DFT results

[PBEsol] CuRhO2 (space group R-3m), at 6 GPa: DOS within ~0.2 eV of EF = 0.941 states/eV per atom
[r2SCAN] hexagonal diamond Sn (space group P63/mmc): V/N = 35 Å^3/atom [measured: Sn (I41/amd): volume 27.05 Å³/atom (diffraction)]